Sc3HgN (space group Pm-3m, cubic) by DFT (r2SCAN) => mass density 6.70 g cm⁻³, crystal binding energy relative to isolated atoms 4.71 eV atom⁻¹, electronic density of states at the Fermi level N(E_F) 0.16 per eV per atom
SiB4N5 (space group C2, monoclinic) by DFT (PBE) => mass density 2.13 g cm⁻³, energy above the convex hull of competing phases 63 meV per atom, crystal binding energy relative to isolated atoms 6.72 eV atom⁻¹
LuAlO3 (space group Pnma) by PBEsol ΔSCF => Stokes shift energy of trivalent cerium 0.50 eV
PIBr2 (space group Pnma, orthorhombic) by r2SCAN+D4 => enthalpy of formation -0.3 eV atom⁻¹
NaBaBi (space group P-62m, hexagonal) by hybrid DFT (HSE06) => calculated VBM–CBM gap 0.8 eV
pyrochlore-type WO3 by DFT (r2SCAN) => mass density 5.73 g cm⁻³, energy above the convex hull of competing phases 50 meV per atom, crystal binding energy relative to isolated atoms 6.39 eV atom⁻¹; vs experiment: WO3 (P21/c): density 7.16 g/cm³ (crystalline, approximate), cohesive energy 2439.8 kJ/mol, or 6.3217 eV per atom (enthalpy of atomisation at 298.15 K)
LiFe2F5 (space group Cmcm) by r2SCAN+U => total magnetic moment per atom 0.0 μ_B/atom
CsNa2BO3 (space group Pmmn, orthorhombic) by r2SCAN+rVV10 => average volume per atom 14 Å³/atom; vs experiment: volume 14.52 Å³/atom (diffraction)
Cs2NaTlF6 (space group Fm-3m, cubic) by DFT (r2SCAN) => enthalpy of formation -2.7 eV atom⁻¹
O3-NaTiO2 (space group R-3m) by r2SCAN+U => mass density 3.87 g cm⁻³, energy above the convex hull of competing phases -24 meV per atom
Gd2BiO3Cl3 (space group Pmmn) by DFT (PBE) => average volume per atom 22 Å³/atom
LuO(SH) (space group C2/m, monoclinic) by r2SCAN+rVV10 => enthalpy of formation -2.2 eV atom⁻¹
Cs2Pt3Te2O12 (space group P-1, triclinic) by DFT (r2SCAN) => enthalpy of formation -1.1 eV atom⁻¹
thiospinel Ni2CoS4 (space group Fd-3m) by DFT (PBE) => total magnetic moment per atom 0.0 μ_B/atom
CuThNTe (space group P4/nmm, tetragonal) by hybrid DFT (HSE06) => calculated smallest direct gap 1.84 eV
K3Au3As2 (space group R-3m, rhombohedral) by r2SCAN+rVV10 => mass density 6.66 g cm⁻³, energy above the convex hull of competing phases -53 meV per atom, crystal binding energy relative to isolated atoms 3.08 eV atom⁻¹
Mn2NiPtSb2 (space group I-42d, tetragonal) by DFT (r2SCAN) => total magnetic moment per atom 1.4 μ_B/atom
ThPdAl (space group P-62m, hexagonal) by DFT (r2SCAN) => mass density 9.46 g cm⁻³, energy above the convex hull of competing phases -60 meV per atom, crystal binding energy relative to isolated atoms 5.37 eV atom⁻¹, electronic density of states at the Fermi level N(E_F) 0.45 per eV per atom
cubic perovskite SrMnO3 by DFT (r2SCAN) => maximum local magnetic moment 2.39 Bohr magnetons, magnetisation μ_0M 0.00 T, ferromagnetic stabilization energy relative to the lowest competing magnetic order -107 meV per magnetic atom; vs experiment: ordered moment 2.6 μB (cubic perovskite, for Mn)
GeSO4 (space group Pnma, orthorhombic) by r2SCANh => calculated VBM–CBM gap 6.0 eV
Sm3Ir2Pt2Al4 (space group Immm, orthorhombic) by DFT (PBE) => shear elastic modulus 29.6 GPa, E 82 GPa
CaFe2P2 (space group I4/mmm, tetragonal) by DFT (r2SCAN) => total magnetic moment per atom 0.0 μ_B/atom
Na2BiO3 (space group C2, monoclinic) by DFT (r2SCAN) => mass density 6.09 g cm⁻³, crystal binding energy relative to isolated atoms 3.66 eV atom⁻¹
KNd2CuSe4 (space group Cmcm) by DFT (PBE) => average volume per atom 28 Å³/atom
Si2H5O(OH) (space group P21, monoclinic) by hybrid DFT (HSE06) => calculated smallest direct gap 7.05 eV
Li4Sn (space group Fm-3m, cubic) by DFT (r2SCAN) => enthalpy of formation -0.2 eV atom⁻¹
Ca3CrN3 (space group R-3, rhombohedral) by DFT (r2SCAN) => maximum local magnetic moment 0.98 Bohr magnetons, magnetisation μ_0M 0.00 T, spin polarization ratio at the Fermi energy (absolute value) 83 %, ferromagnetic stabilization energy relative to the lowest competing magnetic order -19 meV per magnetic atom
Pm2O3 (space group P-3m1, trigonal) by DFT (r2SCAN) => mass density 7.48 g cm⁻³, energy above the convex hull of competing phases 12 meV per atom; vs experiment: density 7.49 g/cm³ (A-form (hexagonal))
Rb5AgO2(CO3) (space group Pmm2, orthorhombic) by DFT (r2SCAN) => total magnetic moment per atom 0.0 μ_B/atom
Pt2AlIBr6 (space group P-1, triclinic) by hybrid DFT (HSE06) => calculated VBM–CBM gap 2.1 eV
Li3TlSnSe4 (space group P-43m, cubic) by DFT (r2SCAN) => average volume per atom 30 Å³/atom
Cs3Se2Cl (space group P-62m, hexagonal) by HSEsol => total magnetic moment per atom 0.0 μ_B/atom